Computed values

## Cu2Al2Se3S (C2)
DFT-PBEsol results
atomic volume: 20.4 Å³ per atom

## TiAl5 (Amm2)
DFT (LDA) results
mean density of states in a window of roughly ±0.2 eV centred on E_F: 0.577 states/eV per atom

## Mg2GeZnO4 (Pmm2)
DFT-r2SCAN results
remark: without LO-TO splitting
top zone-centre optical mode: 633 cm⁻¹

## CaZnAsI (R-3m)
HSE06+D3 results
cell parameter a: 4.223 Å
unit-cell edge length c: 43.16 Å
mass per unit volume: 4.592 g/cm3
mean distance to the closest neighbouring atom: 2.802 Å

## SnSi5C6 (Pmm2)
DFT-PBEsol results
atomic volume: 11.1 Å³ per atom

## TiRhGe (P6_3/mmc)
DFT-r2SCAN results
mean density of states in a window of roughly ±0.2 eV centred on E_F: 0.591 states/eV per atom
Drude plasma energy ħω_p averaged over directions: 5.816 eV
bare in-plane plasma frequency ω_p,ab: 4.098 eV
ω_p ∥ c: 8.239 eV
ρ × λ (directional average): 8.634 10⁻¹⁶ Ω m²
resistivity–mean free path product in the basal plane: 17.31 10⁻¹⁶ Ω m²

## MoPd3 (P63/mmc)
DFT-r2SCAN results
resistivity ρ at 300 K: 19.2 μΩ cm

## MgPb2As2 (C2/m)
DFT-PBEsol results
mean density of states in a window of roughly ±0.4 eV centred on E_F: 0.251 states/eV per atom
highest Γ-point phonon frequency of the simulation cell: 192.8 cm⁻¹

## BaCaLi2P2 (P-3m1)
TPSS results
calculated direct band gap: 1.082 eV

## W2MoS5Te (P3m1)
r2SCAN+D3(BJ) results
conduction-band effective mass: 0.41 m_e

## Bi2ScAlO6 (R3), (0001) biaxial strain, ε = +0.75%
DFT-PBEsol results
remark: without LO-TO splitting
top zone-centre optical mode: 681 cm⁻¹

## MgCdPb2P4 (I-4)
DFT-PBEsol results
atomic volume: 26.4 Å³ per atom

## SnGe (Cm)
GFN1-xTB (tight binding) results
atomic volume: 28.2 Å³ per atom

## silver thioaluminate (P3m1)
DFT-HSE06 results
calculated VBM–CBM gap: 2.85 eV
expt.: AgAlS2 (chalcopyrite, I-42d): band gap 3.13 eV

## 3R-molybdenum(IV) selenide, uniaxial [11-20] strain of -1%
M11 results
calculated direct band gap: 6.089 eV
expt.: unstrained MoSe2 (P63/mmc): smallest direct gap 1.54 eV (spectroscopic ellipsometry)

## YScPtPd (F-43m)
DFT-r2SCAN results
formation energy per atom: -1.10 eV per atom

## BAl4As4Sb (I-4m2)
DFT (LDA) results
formation energy per atom: -0.18 eV per atom

## ScAgSSe (R3m)
DFT-PBEsol results
Debye temperature (elastic): 242.1 K

## RbC (Immm)
WC results
calculated VBM–CBM gap: 3.76 eV

## CuAu-ordered copper indium disulfide (P-4m2), (110) biaxial strain, ε = +3%
DFT (LDA) results
strain energy per atom: 7.845 meV/atom
mean in-plane stress (negative in compression): 2.156 GPa

## V4AgAlC2 (P-6m2)
DFT-PBEsol results
formation energy per atom: -0.44 eV per atom

## Fe2Rh (Fd-3m)
SevenNet-l3i5 (machine-learned potential) results
lowest zone-centre optic mode frequency (negative when imaginary): 49.16 cm⁻¹

## SrScInO4 (Cmc2_1)
DFT-PBEsol results
remark: doubtful
hole effective mass (harmonic mean over directions): 2.270 m_e

## K2PbSnCl6 (R3)
DFT-PBEsol results
ε_s: 24.8